Mn1 Pb2 Sr1 (space group I4/mmm) / SCAN (remark: not the ground state) / calculated electronic band gap: 0.00 eV
K2AgAsI6 (space group Fm-3m), at 2 GPa / PW91 (remark: doubtful: the gap is so narrow that the bands may be crossed or inverted) / calculated electronic band gap: 0.11 eV
H3 La1 O3 (space group P63), same cell size and shape as YH3O3 / B3LYP / calculated electronic band gap: 7.09 eV
BaNCTeCl (space group P21/m), -1.2% biaxial strain in the (100) plane / DFT (PBE) / calculated electronic band gap: 2.60 eV
Hf1 N3 Nb1 Zr1 (space group P3m1), +2.4% (10-10) biaxial strain / DFT (PBE) / calculated electronic band gap: 0.00 eV
cubic perovskite BaZrO3, +1% (111) biaxial strain / HSE06@PBE / calculated electronic band gap: 4.84 eV; vs lab value: unstrained BaZrO3 (cubic perovskite, Pm-3m): band gap = 4.74 eV (UV-visible transmittance)
WMo3O12 (space group Pm), +2.4% biaxial strain in the (001) plane / r2SCAN+rVV10 / calculated electronic band gap: 2.25 eV
S3 Se3 Sn2 Ti1, 2D sheet, uniaxial Δa/a0 = -0.5%, with a the shortest lattice vector / HSE06 hybrid DFT / calculated electronic band gap: 0.84 eV
Ge1 O2 Se1 Ti1 (space group Pmm2) / HSEsol / calculated electronic band gap: 0.62 eV
V2AlC MAX phase (space group P63/mmc) / WC / calculated electronic band gap: 0.00 eV; vs lab value: band gap = 0 eV (MAX phase, a metal, no gap)
Br4 O1 Rb6 (space group R-3c) / rSCAN / calculated electronic band gap: 1.84 eV
Ga1 In1 N2 (space group Cm), uniaxial ε_[010] = -1.5%, ε⊥ = 0 / GLLB-SC / calculated electronic band gap: 1.04 eV; vs lab value: In0.5Ga0.5N (alloy, wurtzite, P63mc): band gap = 1.75 eV (film, 295 K, optical absorption)